{"compound": "Ba2GeAs2", "space_group": "P21/c", "method": "HSE06", "calculated smallest direct band-gap energy Eg,dir [eV]": 0.09, "calculated energy gap including spin-orbit interaction [eV]": 0.05}
{"compound": "Ca3Al3SbSi2O14", "space_group": "P321", "method": "HSE06", "calculated smallest direct band-gap energy Eg,dir [eV]": 6.17, "density ρ [g/cm3]": 3.65, "E_compound − E_competing phases [meV/atom]": -8}
{"compound": "In6MoO12", "space_group": "R-3", "method": "HSE06", "calculated smallest direct band-gap energy Eg,dir [eV]": 3.72, "calculated energy gap including spin-orbit interaction [eV]": 3.66}
{"compound": "Ba2Zn(PO4)2", "space_group": "C2/m", "method": "HSE06", "calculated smallest direct band-gap energy Eg,dir [eV]": 5.70, "calculated energy gap including spin-orbit interaction [eV]": 5.43}
{"compound": "Sr2GaO3Br", "space_group": "P4/nmm", "method": "HSE06", "calculated smallest direct band-gap energy Eg,dir [eV]": 4.42}
{"compound": "La2ZnNiO6", "space_group": "R-3", "method": "HSE06", "calculated smallest direct band-gap energy Eg,dir [eV]": 2.77, "density ρ [g/cm3]": 7.21, "E_compound − E_competing phases [meV/atom]": 48}
{"compound": "LaAsP4", "space_group": "P21/m", "method": "HSE06", "calculated smallest direct band-gap energy Eg,dir [eV]": 1.45, "calculated energy gap including spin-orbit interaction [eV]": 0.61}
{"compound": "SmBi3O6", "space_group": "R-3", "method": "HSE06", "remark": "4f levels left out", "calculated smallest direct band-gap energy Eg,dir [eV]": 3.61, "calculated energy gap including spin-orbit interaction [eV]": 3.18}
{"compound": "MgCdZn2Te4", "space_group": "I-42m", "method": "HSE06", "calculated smallest direct band-gap energy Eg,dir [eV]": 2.24, "calculated energy gap including spin-orbit interaction [eV]": 1.94}
{"compound": "LiBaSb", "space_group": "P63/mmc", "method": "HSE06", "calculated smallest direct band-gap energy Eg,dir [eV]": 1.46, "calculated energy gap including spin-orbit interaction [eV]": 1.08}
{"compound": "La3AlSe6", "space_group": "Cmc21", "method": "HSE06", "calculated smallest direct band-gap energy Eg,dir [eV]": 2.62, "calculated energy gap including spin-orbit interaction [eV]": 2.59}
{"compound": "K2NbF6", "space_group": "P-3m1", "method": "HSE06", "calculated smallest direct band-gap energy Eg,dir [eV]": 2.46, "calculated energy gap including spin-orbit interaction [eV]": 2.40}
{"compound": "Pb2Y2O7", "space_group": "Fd-3m", "method": "HSE06", "calculated smallest direct band-gap energy Eg,dir [eV]": 2.32}
{"compound": "Tb3NS3", "space_group": "Pnma", "method": "HSE06", "remark": "4f levels left out", "calculated smallest direct band-gap energy Eg,dir [eV]": 2.17}
{"compound": "BaGa2O4 (barium gallate)", "space_group": "P63", "method": "HSE06", "calculated smallest direct band-gap energy Eg,dir [eV]": 4.84, "calculated energy gap including spin-orbit interaction [eV]": 4.83}
{"compound": "MgGe2O5", "space_group": "P-1", "method": "HSE06", "calculated smallest direct band-gap energy Eg,dir [eV]": 4.81}
{"compound": "Ti3SnO8", "space_group": "P2", "method": "HSE06", "calculated smallest direct band-gap energy Eg,dir [eV]": 4.17}
{"compound": "Cd2ZnS3", "space_group": "Cmc21", "method": "HSE06", "calculated smallest direct band-gap energy Eg,dir [eV]": 2.54}
{"compound": "Sr2VN3", "space_group": "C2/c", "method": "HSE06", "calculated smallest direct band-gap energy Eg,dir [eV]": 2.54, "calculated energy gap including spin-orbit interaction [eV]": 2.54}
{"compound": "KLiZnTe2", "space_group": "I-4m2", "method": "HSE06", "calculated smallest direct band-gap energy Eg,dir [eV]": 2.48, "calculated energy gap including spin-orbit interaction [eV]": 2.11}
{"compound": "BaCuBr3", "space_group": "P21/c", "method": "HSE06", "calculated smallest direct band-gap energy Eg,dir [eV]": 4.13}
{"compound": "scheelite-type strontium chromate", "method": "HSE06", "calculated smallest direct band-gap energy Eg,dir [eV]": 3.93, "calculated energy gap including spin-orbit interaction [eV]": 3.85, "measured": "SrCrO4 (P21/c): optical gap 2.45 eV (taken as an indirect gap, at an unstated temperature, by optical absorption, on a single crystal)"}
{"compound": "MgHgSe2", "space_group": "Pmn21", "method": "HSE06", "calculated smallest direct band-gap energy Eg,dir [eV]": 1.33, "calculated energy gap including spin-orbit interaction [eV]": 1.26}
{"compound": "MgZr2O5", "space_group": "Cmcm", "method": "HSE06", "calculated smallest direct band-gap energy Eg,dir [eV]": 6.16, "calculated energy gap including spin-orbit interaction [eV]": 6.03}